We ran PBE on AlIn2P2Sb (space group #119) (+0.75% biaxial strain parallel to (001)) and found that its lattice parameter a is 4.287 Å, its c lattice constant is 17.89 Å, its calculated density is 4.449 g/cc, its mean NN distance is 2.562 Å, its minimum first-shell distance around Al is 2.457 Å and its longest Al–neighbour distance in the first coordination sphere is 2.457 Å.
When TiSi2 (Fddd) is measured, a = 4.8, b = 8.27, c = 8.55 Å (quoted from Rosenkranz and Frommeyer, on the paper's own axes) and the density is 4.07 g/cm³. We ran PBEsol on C54 TiSi2 (space group Fddd) and found that its lattice parameter a is 4.758 Å, its b is 8.177 Å, its c lattice constant is 8.507 Å, its calculated density is 4.176 g/cc, its mean NN distance is 2.524 Å and its minimum first-shell distance around Ti is 2.537 Å.
We ran PBEsol on TaW3C2N2 (space group Pmm2) and found that its lattice parameter a is 2.906 Å, its b is 5.663 Å, its c lattice constant is 5.023 Å, its calculated density is 15.76 g/cc, its mean NN distance is 2.183 Å and its minimum first-shell distance around N is 2.177 Å.
We ran PBE+U on Cu2CoNiO4 (space group C2/c) and found that its lattice parameter a is 8.089 Å, its b is 9.792 Å, its c lattice constant is 5.724 Å and its β (conventional cell) is 134.9 deg.
Measurements on unstrained Au (Fm-3m) find a density of 19.3 g/cm³ (pure). Measurements on unstrained Au (P63/mmc) find a = 2.9, c = 4.88 Å (diffraction). When 2H-Au (+0.5% biaxial strain parallel to (11-20)) is calculated with PBE, the lattice parameter a is 2.924 Å, the c lattice constant is 4.898 Å, the calculated density is 18.18 g/cc, the mean NN distance is 2.889 Å, the minimum first-shell distance around Au is 2.889 Å and the longest Au–neighbour distance in the first coordination sphere is 2.975 Å.
We ran rev-vdW-DF2 on AuGaH4 (space group #65) and found that its lattice parameter a is 5.630 Å, its b is 7.225 Å, its c lattice constant is 3.407 Å, its calculated density is 6.486 g/cc and its mean NN distance is 1.609 Å.
We ran PBE on LiNaO4Ta2 (space group #164) (+1.6% biaxial strain parallel to (0001)) and found that its lattice parameter a is 2.988 Å, its c lattice constant is 11.10 Å, its calculated density is 8.821 g/cc, its mean NN distance is 2.190 Å, its minimum first-shell distance around Ta is 2.171 Å and its longest Ta–neighbour distance in the first coordination sphere is 2.175 Å.
We ran PBEsol on GaIn3N4 (space group #6) (+2% biaxial strain parallel to (010)) and found that its lattice parameter a is 8.332 Å, its b is 3.383 Å, its c lattice constant is 8.376 Å, its calculated density is 6.631 g/cc, its mean NN distance is 2.079 Å and its minimum first-shell distance around N is 1.957 Å.
In experiments on AsLiZn (F-43m), a = 5.91 Å (C1) and the density is 4.58 g/cm³ (zincblende). When half-Heusler AsLiZn (space group #216) is calculated with PBEsol, the lattice parameter a is 5.883 Å, the calculated density is 4.804 g/cc and the mean NN distance is 2.547 Å.
We ran PBE+U on double perovskite FeLa2MnO6 (space group #14) and found that its lattice parameter a is 5.520 Å, its b is 5.569 Å, its c lattice constant is 9.800 Å and its β (conventional cell) is 123.3 deg.
When NbO8TaY2 (space group #5) is calculated with PBEsol, the lattice parameter a is 6.959 Å, the b is 10.90 Å, the c lattice constant is 5.047 Å, the calculated density is 6.643 g/cc, the mean NN distance is 1.959 Å and the β (conventional cell) is 130.8 deg.
We ran PBEsol on As3In5P2 (space group #160) and found that its lattice parameter a is 4.248 Å, its c lattice constant is 51.99 Å, its calculated density is 5.277 g/cc and its mean NN distance is 2.582 Å.
When SSeZn2 (space group #156) is calculated with r2SCAN, the lattice parameter a is 3.905 Å, the c lattice constant is 25.58 Å, the calculated density is 4.754 g/cc, the mean NN distance is 2.367 Å, the minimum first-shell distance around Zn is 2.328 Å and the longest Zn–neighbour distance in the first coordination sphere is 2.461 Å.
In experiments on unstrained Ge2Sb2Te5 (phase not stated), the density is 6.15 g/cm³ (approximate). We ran PBE on Ge2Sb2Te5 (space group #8) (under uniaxial strain of +2% in the [001] direction) and found that its lattice parameter a is 13.82 Å, its b is 6.116 Å, its c lattice constant is 9.842 Å, its calculated density is 5.811 g/cc, its mean NN distance is 2.852 Å and its minimum first-shell distance around Ge is 2.736 Å.
We ran PBE on Fe2GaN3 (space group #44) (+1.2% biaxial strain parallel to (100)) and found that its lattice parameter a is 3.078 Å, its b is 9.557 Å, its c lattice constant is 4.277 Å, its calculated density is 5.898 g/cc, its mean NN distance is 1.864 Å and its minimum first-shell distance around N is 1.839 Å.
When Br3Cl5Zr2 (space group #1) (+2% biaxial strain parallel to (001)) is calculated with PBE+D3(BJ), the lattice parameter a is 6.435 Å, the b is 6.621 Å, the c lattice constant is 7.505 Å, the calculated density is 3.283 g/cc, the mean NN distance is 2.448 Å and the minimum first-shell distance around Zr is 2.329 Å.